Sr(IO3)2 (P-1): theory against experiment

Volume
- calculated, DFT-r2SCAN: 16.13 Å³/atom
- lab: 16.06 Å³/atom (296 K, diffraction)

Formation energy
- calculated, DFT-r2SCAN: -1.135 eV/atom
- lab: -1019.2 kJ/mol, or -1.1737 eV/atom (formation enthalpy, 298 K)

Density
- calculated, DFT-r2SCAN: 5 g/cm³
- lab: 5.045 g/cm³ (288 K)
- lab: 5.05 g/cm³ (288 K)
- lab: 5.04 g/cm³